Calculated properties

Nb2Mo3 [C2/m], (100) surface, 13.0 Å film
functional: r²SCAN+SOC
work function: 4.0 eV

β-gold monoselenide [C2/m], (010)-oriented surface, 7.5 Å slab
functional: DFT-r2SCAN
work function: 5.2 eV

TiSnS₄, S-site Cl (ClS) (next to 1 Sn and 2 Ti) in a sheet, biaxial ε∥ = -3%, doping level 1 in 24
functional: DFT-PBE
work function: 5.8 eV

RuB2 [Pmmn], (100) surface, 7.1 Å film
functional: DFT-PBEsol
work function: 5.0 eV

Co₂NiSi₆ [P3̄m1], (101̄0)-oriented surface, 9.8 Å slab
functional: DFT-PBE
work function: 4.9 eV

α-tantalum hemicarbide, (101̄0)-oriented surface, 10.7 Å slab
functional: DFT-r2SCAN
work function: 3.7 eV

FeNiAs4 [R-3m], (11-20) surface, 4.1 Å film
functional: rSCAN
remark: doubtful
work function: 4.9 eV

WMoSi4, (100) film, about 8 Å thick ({001} on the underlying tetragonal axes), with As for the outermost Si
functional: DFT-PBEsol
work function: 4.8 eV

PdZn, (101) slab, approximately 9 Å thick, with Hg on the outermost Zn sites
functional: RPBE
work function: 4.4 eV

C49 hafnium disilicide [Cmcm], (100)-oriented surface, 3.7 Å slab
functional: DFT-r2SCAN
work function: 4.5 eV
expt.: HfSi2 (Cmcm): work function = 4.51 eV (298 K)

lutetium nickel borocarbide [I4/mmm], (100)-oriented surface, 3.4 Å slab
functional: DFT-PBE
work function: 4.4 eV

SnGeO₄, (100) slab, approximately 10 Å in thickness, {110}-oriented in the parent tetragonal frame, tellurium in place of the outermost oxygen
functional: DFT (LDA)
work function: 4.9 eV

MnCo [P-6m2], (11-20) surface, 4.9 Å film
functional: DFT-r2SCAN
remark: doubtful
work function: 4.2 eV

RuNi, (110) slab, film thickness ~9 Å, {100}-oriented with respect to the parent cubic axes
functional: DFT-PBEsol
work function: 5.0 eV

WMo2 [Cmmm], (010) surface, 19.8 Å film
functional: DFT-PBEsol
work function: 5.0 eV

Nb [Im-3m], (110) surface, 9.2 Å film
functional: optB86b-vdW
work function: 4.7 eV
expt.: work function = 4.63 eV ((110) face)